Calculated properties

MACE-MPA-0 (machine-learned potential) run on WNi4 (Immm) finished: formation enthalpy = 0.0 eV atom⁻¹
DFT-PBEsol run on YTaO4 (Cmc2_1) finished: atomic volume = 13 Å³ per atom [observed: YTaO4 (P2/c): volume = 12.25 Å³/atom (diffraction)]
rev-vdW-DF2 run on PbTlSeBr (R3m) finished: formation enthalpy = -0.8 eV atom⁻¹
DFT-PBEsol run on ErVS4 (I4_1/amd) finished: largest single-site spin moment (m_max) = 2.680 Bohr magnetons
PET-OMAD-S (machine-learned potential) run on NaAgCdS2 (P3m1) finished: c44 = 9.87 GPa, highest phonon frequency at q = 0 for the cell used in the calculation = 239.1 1/cm, νH = 0.325, polycrystalline P-wave velocity = 3.435 km/s, aggregate shear-wave velocity VS = 1.747 km/s, Debye temperature from elastic wave velocities = 210.8 K
DFT-PBEsol run on KRbTiCl5 (Pmmm), 1 + 1 superlattice finished: DOS within ~0.4 eV of EF = 0.352 states/eV per atom, spin polarisation near the Fermi level = 92.83 %, largest single-site spin moment (m_max) = 0.730 Bohr magnetons
AM05 run on Sc2Ni8ZnAu (P-4m2), superlattice period 1 + 1 finished: DOS within ~0.4 eV of EF = 0.916 states/eV per atom
rVV10 run on Mn2SSe2, sheet finished: DOS within ~0.2 eV of EF = 0.509 states/eV per atom, spin polarisation near the Fermi level = 26.43 %, largest single-site spin moment (m_max) = 3.702 Bohr magnetons
MACE-MPA-0+D3(BJ) (machine-learned potential) run on Mg2SnGeO6 (C2/m), superlattice period 1 + 1 finished: highest phonon frequency at q = 0 for the cell used in the calculation = 689.1 1/cm
PET-OMAD-S (machine-learned potential) run on Li2Au2SeS (C2/m), superlattice period 2 + 2 finished: formation enthalpy = -0.6 eV atom⁻¹
DFT-HSE06 run on Nb6GeSb (P-4m2), superlattice period 2 + 2 finished: DOS within ~0.4 eV of EF = 0.667 states/eV per atom
DFT-r2SCAN run on LaCuSi (P63/mmc) finished: formation enthalpy = -0.7 eV atom⁻¹